Computed values

compound, space group, system, functional, calculated band gap [eV], lab value
CaPd2Sn, Pmmn, "(010) surface, 10.2 Å film", PBEsol, 0.00, -
NiSe2, P-3m1, "sheet, 3 layers", HISS, 0.00, -
ordered ZnTe0.4S0.2Se0.4, P1, -, evGW0@PBEsol, 2.51, -
CaSnO3, Cmcm, -, WC, 2.14, CaSnO3 (orthorhombic perovskite): band gap = 4.4 eV
ordered Hg0.5Zn0.5S0.5Se0.5, R3m, -, r2SCAN+D3(BJ), 0.22, -
ordered Nb2MoSi1.5Ge0.5, Amm2, -, vdW-DF2, 0.00, -
Co5Te6, R-3, "(10-11) slab, film thickness 16.2 Å", HSE06, 0.00, -
WReSSe3, Pmn21, -, HSE06+D3(BJ), 0.00, -
L12-ordered Fe3Pt, -, -, PBEsol, 0.00, -
ScZnIn2, Cmcm, "(001) surface, 5.0 Å film", HSE06, 0.00, -
Ru3Ga2Al, Cmmm, "(010) slab, film thickness 6.3 Å", HSE06, 0.00, -
Mg6Pt2Ag, P-3m1, "(10-11) slab, film thickness 7.2 Å", PBEsol, 0.00, -
tetragonal SrTiO3, I4/mcm, -, HSE06, 3.35, "band gap = 3.26 eV (perovskite, single crystal, 3 K, optical absorption)"
FePd2Ni5, I4/mmm, -, HSE06, 0.00, -
Ti4MoBi, C2/m, "(010) slab, film thickness 6.8 Å", r2SCAN+SOC, 0.00, -
NbV2, P63/mmc, "(10-10) slab, film thickness 13.1 Å", HSE06, 0.00, -
Y3Cu2Zn4, -, "(001)-oriented film, ~8 Å thick, indexed on the ordered crystal's axes, outermost Y replaced by Lu", LDA, 0.00, -
TaPd5Al4, P4/mmm, "(101) slab, film thickness 8.7 Å", r²SCAN, 0.00, -
ordered Sr0.5Ca0.5Au2Al, C2/m, -, PBEsol, 0.00, -
MgTe, -, "(010) film, about 14 Å thick", LDA, 2.27, -
LaRhIn, P-62m, "(10-10) surface, 6.5 Å film", HSE06, 0.00, -
Zn3P2O8, P-1, -, PBEsol, 3.19, -
K2NiF4-type Ca2SiO4, I4/mmm, -, PBEsol, 4.32, -
Ti2V3Si4, P21/c, -, HISS, 0.00, -
Pt3NiS8, R-3m, -, HSE06+D3, 0.85, -
Cd2HgS2Se, Imm2, -, PBEsol, 0.19, -
MgHfPt2Sb2, I-42d, "(110) slab, film thickness 8.9 Å", SCAN+rVV10, 0.00, -
MgZn2Al2, I4/mmm, "(100) slab, film thickness 9.7 Å", LDA, 0.00, -
HfNb2Sn, P21/m, "(100) slab, film thickness 8.5 Å", PBEsol, 0.00, -
BaIrRhSi2, I-4m2, "(100) slab, film thickness 8.2 Å", WC, 0.00, -
Ca2Pd2Bi, C2/c, "(010) slab, film thickness 8.5 Å", PBEsol, 0.00, -
La2IrGe, -, "(100)-oriented film, ~11 Å thick, indexed on the ordered crystal's axes, outermost La replaced by Y", PBEsol, 0.00, -